Computed values

MS1 run on SrMgGa4 [P6/mmm] finished: atomic volume = 22 Å³ per atom
r²SCAN run on tetragonal Ir2 Nb1 Ni4 Ta5 [I4/mmm] finished: atomic volume = 15 Å³ per atom
HSE12s+SOC run on rhombohedral B2 Fe1 [R-3m] finished: atomic volume = 7 Å³ per atom [experimental value: B2 Fe1 (P6/mmm): volume 8.12 Å³/atom (diffraction)]
MACE-MPA-0 (machine-learned potential) run on monoclinic Na1 O3 [P2_1] finished: atomic volume = 15 Å³ per atom [experimental value: Na1 O3 (Imm2): volume 13.33 Å³/atom (diffraction)]
HSE run on rhombohedral B2 Ga1 O6 Sr1 [R-3] finished: atomic volume = 11 Å³ per atom
r²SCAN run on tetragonal Ge1 V1 Zr1 [I4/mmm] finished: atomic volume = 17 Å³ per atom
DFT-LDA run on tetragonal Ag1 Sr2 Zn1 [P4/mmm] finished: atomic volume = 27 Å³ per atom
GGA-PBEsol run on tetragonal Pb1 Se4 Sr4 Te1 [I4/m] finished: atomic volume = 31 Å³ per atom
PET-OMAD-S+D3(BJ) (machine-learned potential) run on rhombohedral Al1 As3 Ga4 Sb2 [R3m], biaxially strained by -2.4% in the (10-10) plane finished: atomic volume = 23 Å³ per atom
HSE run on orthorhombic Mn6 Nb2 Ta1 V3 [Cmmm] finished: atomic volume = 13 Å³ per atom
GGA-PBEsol run on trigonal N5 Nb2 Ti1 V2 [P3m1] finished: atomic volume = 10 Å³ per atom
r²SCAN run on rhombohedral Al1 As1 Ga3 P3 [R3m] finished: atomic volume = 21 Å³ per atom
r²SCAN run on tetragonal Al2 Ru1 [I4/mmm] finished: atomic volume = 14 Å³ per atom
DFT-LDA run on trigonal Ge1 Pb3 Sn2 [P3m1] finished: atomic volume = 33 Å³ per atom
DFT-LDA run on orthorhombic Br1 H3 K4 [Pmmm] finished: atomic volume = 25 Å³ per atom
DFT-LDA run on monoclinic Br1 Ga1 I2 [C2/m], P = 3 GPa finished: atomic volume = 31 Å³ per atom
vdW-DF run on triclinic Ag1 F6 Ti1 [P-1] finished: atomic volume = 15 Å³ per atom [experimental value: volume 14.10 Å³/atom (diffraction)]
PET-OMat-S+D3(BJ) (machine-learned potential) run on orthorhombic Hg3 Mg1 S3 Te1 [Pmn2_1] finished: atomic volume = 27 Å³ per atom
r²SCAN run on monoclinic Ca3 O8 V2 [C2/m] finished: atomic volume = 13 Å³ per atom
PBEsol+U run on tetragonal Nb1 O5 V1 [P4/nmm], P = 3 GPa finished: atomic volume = 13 Å³ per atom
PBEsol+D3(BJ) run on CuAsS [P-3m1], -2.4% biaxial strain in the (10-10) plane finished: atomic volume = 18 Å³ per atom [experimental value: unstrained CuAsS (Pnma): volume 19.35 Å³/atom (298 K, diffraction)]
HISS run on cubic Al1 Rh1 [P2_13] finished: atomic volume = 13 Å³ per atom
GGA-PBEsol run on Si2SeS2 [Cc] (remark: doubtful) finished: atomic volume = 28 Å³ per atom
r2SCAN-L run on TiNb2Si2 [P4/mbm] finished: atomic volume = 16 Å³ per atom
r2SCAN+D3(BJ) run on cubic perovskite MgTiO3 finished: atomic volume = 11 Å³ per atom [experimental value: MgTiO3 (R-3): volume 10.25 Å³/atom (diffraction)]
HSE run on BaPtCuGe2 [I-4m2] finished: atomic volume = 21 Å³ per atom
r2SCAN+rVV10 run on orthorhombic Mo1 Te8 Ti1 W2 [Pmm2] finished: atomic volume = 26 Å³ per atom
HSE run on Cd4ZnSeTe4 [I-4m2] finished: atomic volume = 33 Å³ per atom
rev-vdW-DF2 run on orthorhombic Si7 Sn1 [Cmm2] finished: atomic volume = 23 Å³ per atom
GGA-PBEsol run on InBSb2 [Pmm2] finished: atomic volume = 22 Å³ per atom
rVV10 run on triclinic As1 F2 O2 P1 [P1] finished: atomic volume = 16 Å³ per atom
vdW-DF3-opt1 run on Zr2Nb4C3 [P-3m1] finished: atomic volume = 15 Å³ per atom